{"formula": "Bi3In4Sb", "sg": "I4mm", "xc": "hybrid DFT (HSE06)", "cell volume per atom [Å3/atom]": 30.2}
{"formula": "Mg2NbPd3", "sg": "P4/mmm", "case": "(100)-plane biaxial strain: +2%", "xc": "DFT (PBEsol)", "cell volume per atom [Å3/atom]": 15.9}
{"formula": "NaAg2BiBr6", "sg": "R3", "xc": "DFT (r2SCAN)", "cell volume per atom [Å3/atom]": 30.2}
{"formula": "MnP-type PW", "sg": "Pnma", "case": "(010)-plane biaxial strain: +2%", "xc": "PET-OMat-S (machine-learned potential)", "cell volume per atom [Å3/atom]": 14.9, "measured": "unstrained PW (Pnma): volume 14.39 Å³/atom (diffraction)"}
{"formula": "AuGaSrZn", "sg": "R3m", "xc": "MACE-MPA-0 (machine-learned potential)", "cell volume per atom [Å3/atom]": 24.4}
{"formula": "Ba3O7Sc2", "sg": "I4/mmm", "xc": "DFT (r2SCAN)", "cell volume per atom [Å3/atom]": 15.7}
{"formula": "HgTe", "sg": "P3221", "case": "-2% biaxial strain in the (11-20) plane", "xc": "AM05", "cell volume per atom [Å3/atom]": 27.6, "measured": "unstrained HgTe (F-43m): volume 33.50 Å³/atom (diffraction)"}
{"formula": "NbO", "sg": "Pm-3m", "case": "uniaxially strained by -0.5% along [111]", "xc": "WC", "cell volume per atom [Å3/atom]": 12.3, "measured": "unstrained NbO (Pm-3m): volume 12.44 Å³/atom (diffraction)"}
{"formula": "BiInSb2Te6", "sg": "Imm2", "xc": "DFT (PBEsol)", "cell volume per atom [Å3/atom]": 31.2}
{"formula": "F4Si", "sg": "I-43m", "case": "at a pressure of 6 GPa", "xc": "PBEsol+D3(BJ)", "cell volume per atom [Å3/atom]": 11.8}
{"formula": "AsGaNa", "sg": "C2/m", "case": "at a pressure of 3 GPa", "xc": "DFT (PBEsol)", "cell volume per atom [Å3/atom]": 21.4}
{"formula": "AgGa2Zr", "sg": "P4/mmm", "case": "(001)-plane biaxial strain: +3%", "xc": "hybrid DFT (HSE06)", "cell volume per atom [Å3/atom]": 18.1}
{"formula": "GaLa2Pt", "sg": "P4/mmm", "xc": "WC", "cell volume per atom [Å3/atom]": 24.7}
{"formula": "Ru3Zr5", "sg": "P4/mmm", "case": "uniaxially strained by -0.75% along [110]", "xc": "hybrid DFT (HSE06)", "cell volume per atom [Å3/atom]": 18.4}
{"formula": "CoPd5", "sg": "P-62m", "xc": "EAM (force field)", "cell volume per atom [Å3/atom]": 14.3}
{"formula": "Ti4IrRh3Sb4", "sg": "P-43m", "xc": "DFT (PBEsol)", "cell volume per atom [Å3/atom]": 18.7}